DFT results

Co4TiAl3 (space group Im-3m), on the lattice of Co4Al3Fe by PBE → D(E) averaged from about 0.2 eV below to about 0.2 eV above E$_F$ 0.578 states/eV per atom, spin polarization near E$_F$ 19.10 %, largest single-site spin moment (m$_{max}$) 0.107 μ_B
Al4NiIrRu2 (space group R-3m) by PBE → D(E) averaged from about 0.2 eV below to about 0.2 eV above E$_F$ 0.186 states/eV per atom
hexagonal close-packed La by TPSS → D(E) averaged from about 0.2 eV below to about 0.2 eV above E$_F$ 1.940 states/eV per atom, average Fermi velocity 3.470 10⁵ m/s
Cu6GaBi (space group P-6m2) by RPBE → D(E) averaged from about 0.2 eV below to about 0.2 eV above E$_F$ 0.307 states/eV per atom
double perovskite barium iron molybdate, +1.5% strain applied along the [111] axis by PBEsol → D(E) averaged from about 0.2 eV below to about 0.2 eV above E$_F$ 0.195 states/eV per atom, spin polarization near E$_F$ -100 %, largest single-site spin moment (m$_{max}$) 3.693 μ_B, elastic strain energy 1.964 meV atom⁻¹, uniaxial stress (tension positive) 3.403 GPa; vs measured: Ba2FeMoO6 (Fm-3m): ordered moment 4.1 μB (for Fe, give or take 0.1, at 10 K, by neutron diffraction, on a powder)
Mo$_3$Al$_5$ intermetallic (space group Pmmm) by PBE → D(E) averaged from about 0.2 eV below to about 0.2 eV above E$_F$ 0.624 states/eV per atom
La$_2$CoNi intermetallic (space group R3m), at p = 6 GPa by PBEsol → D(E) averaged from about 0.2 eV below to about 0.2 eV above E$_F$ 1.241 states/eV per atom
cobalt nickel carbide (Co$_3$NiC$_2$) (space group Pm), -1.2% (001) biaxial strain by PBEsol → D(E) averaged from about 0.2 eV below to about 0.2 eV above E$_F$ 0.613 states/eV per atom, elastic strain energy 2.736 meV atom⁻¹, mean in-plane normal stress in the tension-positive convention -4.105 GPa
Mn (space group Im-3m) by r²SCAN (remark: not the ground state) → D(E) averaged from about 0.2 eV below to about 0.2 eV above E$_F$ 1.838 states/eV per atom, average Fermi velocity 2.423 10⁵ m/s, spin polarization near E$_F$ 77.90 %, largest single-site spin moment (m$_{max}$) 1.200 μ_B; vs measured: Mn (α, I-43m): ordered moment 1.99 μB (for Mn, site II, noncollinear antiferromagnetic state, Freeman-Watson form factor, neutron diffraction)
Pd6GeSi2 (space group P-62m) by PBE → D(E) averaged from about 0.2 eV below to about 0.2 eV above E$_F$ 0.214 states/eV per atom
C1 N1 Nb1 W1 (space group P-6m2), at the lattice parameters of HfNbCN by PBEsol → D(E) averaged from about 0.2 eV below to about 0.2 eV above E$_F$ 0.498 states/eV per atom, average Fermi velocity 4.629 10⁵ m/s
Ge1 Si1 Ti2 (space group Pmmm), applied [001]–[010] shear of +2.25% by LDA → D(E) averaged from about 0.2 eV below to about 0.2 eV above E$_F$ 0.551 states/eV per atom, elastic strain energy -0.790 meV atom⁻¹, shear stress component -0.617 GPa